Computed values

CuPt₃Zr₂Sc₂ in Pn3̄m, #224 / r2SCAN / net magnetization 0.00 μB per atom
Sb₂O₃ in P4₂/nmc, #137 / r2SCAN+rVV10 / frequency of the softest optical mode at the Brillouin-zone center -68 cm^-1 / maximum zone-center phonon frequency with LO-TO splitting 750 cm^-1
Mg₂LiNaCl₆ in R3, #146 / a switching path (energies and Berry phases in r2SCAN) / ideal switching field 15.4 MV/cm
LaTe₅ in P4/nmm, #129 / r2SCAN+rVV10 / calculated electronic band gap 0.00 eV
ReVO₆ in C2, #5 / HSE06 / net magnetization 0.00 μB per atom
SnMgBa in P4/nmm, #129 / r2SCAN+rVV10 / net magnetization 0.00 μB per atom
layered CoLiO₂ in R3̄m, #166, temperature: 300 / Boltzmann equation in PET-MAD, on a structure that the potential relaxed and DFT didn't / average κ_L at 300 K (MLIP, BTE) 23.44 W m⁻¹ K⁻¹ / largest eigenvalue of the κ_l tensor at 300 K (MLIP + BTE) 31.80 W m⁻¹ K⁻¹ / lowest directional lattice thermal conductivity at 300 K from the Boltzmann transport equation with a machine-learning interatomic potential 6.73 W m⁻¹ K⁻¹ / highest-to-lowest directional ratio of lattice thermal conductivity κ_l at 300 K obtained by solving the BTE with a machine learning potential (MLP) 4.73 / mean lattice contribution to the thermal conductivity at 300 K with all elements monoisotopic (Boltzmann equation, machine-learnt potential) 23.77 W m⁻¹ K⁻¹ / mean frequency-normalised phonon linewidth at 300 K from MLIP-based Boltzmann transport 1.8 %; vs lab value: thermal conductivity 4 W/(m K) (polycrystal, 280 K, steady-state)
KCdBS3 in P1 / r2SCAN / net magnetization 0.00 μB per atom
K3TmU3O12 in R-3m / r2SCAN / shear modulus G 68 GPa / Young's modulus of elasticity 174 GPa
Cd₃MgNaP₃ in Cm, #8 / r2SCAN / m_h* along the heaviest direction 4.58 m0 / VB1–VB2 splitting at the VBM 0.20 eV / smallest vertical gap to the next band up among states near the conduction band edge 1.46 eV / minimum energy spacing between the highest and second-highest valence bands near the band edge 0.14 eV / average effective mass of the heavier carrier 0.35 m0
Sn₂In₅Sr in I4/mmm, #139 / PBEsol / net magnetization 0.00 μB per atom
AuPd₃Th₃ in R3̄, #148 / PBE / V/N 23.6 Å³ per atom
PtRb₂I₄ in P4/mmm, #123 / r2SCAN / clamped-ion dielectric permittivity ε(∞) 3.31
CaSiH in Cmcm, #63 / r2SCAN / formation energy from the elements -0.48 eV/atom
Li3SrCuN2 in Imma / r2SCAN / net magnetization 0.00 μB per atom
CuBr-IV / r2SCAN / m_h* along the heaviest direction 2.07 m0 / VB1–VB2 splitting at the VBM 0.00 eV / smallest vertical gap to the next band up among states near the conduction band edge 3.02 eV / minimum energy spacing between the highest and second-highest valence bands near the band edge 0.00 eV / average in-plane electron effective mass (r2SCAN) 0.27 m0; vs lab value: CuBr (F-43m): hole mass 1.4 m_e (weighted average)
K3Cu4S4 in P2/m / r2SCAN+rVV10 / energy width ΔE of the transparent range above the lowest plasmon resonance 0.35 eV / hyperbolic window width ΔE 0.65 eV / chroma C* 6 / CIELAB L* 47 / redness (a*) -1 / b* value -6
SiPCl in P3m1, #156 / r2SCAN+D4 / calculated electronic band gap 2.52 eV
FeSi-type BeAu / r2SCAN, from the optical spectrum / plasma frequency ω_p of the free electrons 5.31 eV
chalcopyrite ZnSiAs₂ / r2SCAN+rVV10 / m_h* along the heaviest direction 0.39 m0 / VB1–VB2 splitting at the VBM 0.13 eV / smallest vertical gap to the next band up among states near the conduction band edge 0.16 eV / minimum energy spacing between the highest and second-highest valence bands near the band edge 0.06 eV / electron Fermi surface complexity factor 2.1
AgSb₆PTe₂ in R3̄m, #166 / r2SCAN / total solar absorptance of a smooth, flat surface 15 % / localized surface plasmon resonance quality factor −ε_1/ε_2 at 633 nm 1.84 / reflectivity R(λ = 633 nm) 87 % / visible light transmittance of a film 10 nm thick 14 % / reflectivity difference ΔR between polarisations at λ = 633 nm 2 points / imaginary part of the interband dielectric function averaged over 800–2500 nm 119.7
BiAuRb₂ in Cmcm, #63 / r2SCAN+rVV10 / V/N 38.2 Å³ per atom
AcPtH2 in P-6m2 / r2SCAN / V/N 16.5 Å³ per atom
AlIn₃As₂Te₃ in Cm, #8 / a calculation of effective masses (r2SCAN on HSE06's structure, without spin-orbit coupling) / m*_e along the lightest axis 0.09 m0 / heaviest principal electron mass 0.12 m0 / electron density-of-states effective mass 0.10 m0 / CB to CB+1 separation ΔE at the CBM k-point 1.21 eV / smallest vertical gap to the next band up among states near the conduction band edge 1.09 eV / average effective mass of holes 0.65 m0
K2AgAuH6 in I4/mmm / r2SCAN / electron effective mass 0.64 m0
Cu₃Ge₄As₇ in R3, #146 / r2SCAN / V/N 21.5 Å³ per atom
Ba2AgO3(OH) in Cm / r2SCAN / formation energy from the elements -1.73 eV/atom
MgZn3Ti2O8 in Cc / at 0 K, r2SCAN / largest component of the clamped Pockels tensor 58.11 pm/V / clamped (n³r)_max 642.2 pm/V / largest clamped electro-optic figure of merit n³r/ε with ε along the field 5.99 pm/V
α-NaOH in Cmcm, #63 / r2SCAN / formation energy from the elements -1.42 eV/atom; vs lab value: formation enthalpy -425 kJ/mol, or -1.47 eV/atom (rhombic, 298 K)
layered NbLiO₂ / an independent-particle absorption spectrum (r2SCAN, shifted to HSE06's gap) / photon energy at which the absorption coefficient reaches 1 μm⁻¹ 2.39 eV / high-frequency dielectric constant ε_∞ in the independent-particle approximation 7.79 / long-wavelength birefringence in the independent-particle approximation 0.956 / independent-particle refractive index in the long-wavelength limit 2.79 / calculated absorption onset offset E_onset − E_g 0.00 eV
LiNa₃K₂Sb₂ in R3m, #160 / r2SCAN / formation energy from the elements -0.59 eV/atom
Ga₃InTlCu in P4/nmm, #129 / PBEsol / logarithmic average phonon frequency ω_log 6.2 meV / clean-limit London penetration depth 38 nm / ξ_clean 366 nm / spread of SC gap Δ(k) over the FS 42 % / product λ⟨ω²⟩ of EPC constant and mean square phonon frequency 85 meV²